Simulation summary

WC gives AlB2-type titanium diboride [P6/mmm, hexagonal] (-3% biaxial strain in the (0001) plane) a calculated bandgap energy of 0.0 eV. As measured, unstrained TiB2 (P6/mmm) has a band gap of 0 eV (a metal, no gap).

LDA predicts that rocksalt lithium chloride has a calculated bandgap energy of 6.5 eV. When LiCl (Fm-3m) is measured, the band gap is 9.4 eV.

PBEsol predicts that hcp Li [P63/mmc] has an a of 3.033 Å, a length of lattice vector c of 5.079 Å, a mass per unit volume of 0.570 g/cm3 and an average nearest-neighbor distance of 3.033 Å. Measurements on Li (P63/mmc) find a = 3.111 Å (β (A3, hcp), below 78 K) and a density of 0.544 g/cm³ (hcp, 78 K, X-ray diffraction).

GFN1-xTB (tight binding) predicts that InAl2PAs2 [I-4m2] (+0.75% biaxial strain in the (001) plane) has a strain energy per atom of 0.515 meV per atom and a mean in-plane stress σ_∥ (positive = tensile) of 0.473 GPa.

vdW-DF-cx gives ordered ZnTe₀.₇₅Se₀.₂₅ [P4̄3m, cubic] a formation energy of -0.4 eV atom⁻¹.

r2SCAN gives IrRhAg2 [P3m1] a directionally averaged resistivity–mean free path product of 8.079 10⁻¹⁶ Ω m², an in-plane ρ_0 × λ (⊥ c) of 6.666 10⁻¹⁶ Ω m², a c-axis resistivity scaling figure of merit (ρ_0λ) of 14.03 10⁻¹⁶ Ω m², a polycrystalline Poisson's ratio ν (Hill average) of 0.334, a v_L (polycrystal) of 4.417 km/s and a transverse acoustic velocity v_T in polycrystalline form of 2.204 km/s.

PBEsol gives TiCuCoAl [P4mm, tetragonal] a mean atomic volume of 13 Å³ per atom.

PBEsol gives rocksalt yttrium monoarsenide [Fm3̄m, cubic] a mean atomic volume of 24 Å³ per atom. In experiments on it, the volume is 24.21 Å³/atom (diffraction).

PBEsol predicts that ordered In₀.₅Al₀.₅N [R3m, rhombohedral] has an a of 3.301 Å, a length of lattice vector c of 16.39 Å, a mass per unit volume of 5.468 g/cm3, an average nearest-neighbor distance of 1.951 Å, a shortest bond length from N to its first coordination sphere of 1.861 Å and a longest N bond length in the first coordination shell of 2.174 Å.

PBEsol gives VFe2Al [Fm-3m] a formation energy of -0.5 eV atom⁻¹.

PET-OMAD-S+D3(BJ) (machine-learned potential) predicts that layered lithium cobalt dioxide (-2% biaxial strain in the (10-10) plane) has a mean phonon thermal conductivity κ_ph at a temperature of 300 K of 38.94 W/(m K), a lattice thermal conductivity κ_⊥ (normal to c) at 300 K of 52.62 W/(m K), a phonon thermal conductivity along the c-axis at 300 K of 11.59 W/(m K) and an average lattice thermal conductivity of the isotopically pure crystal at 300 K of 39.92 W/(m K). In experiments on unstrained LiCoO2 (R-3m), the thermal conductivity is 4 W/(m K) (polycrystal, 280 K, steady-state).

r2SCAN gives fluorite-type cobalt disilicide (-1% uniaxial strain along [001]) an in-plane ρ_0 × λ (⊥ c) of 9.233 10⁻¹⁶ Ω m², a c-axis resistivity scaling figure of merit (ρ_0λ) of 9.478 10⁻¹⁶ Ω m², a strain energy per atom of 0.573 meV per atom and a σ (uniaxial, tension positive) of -1.464 GPa.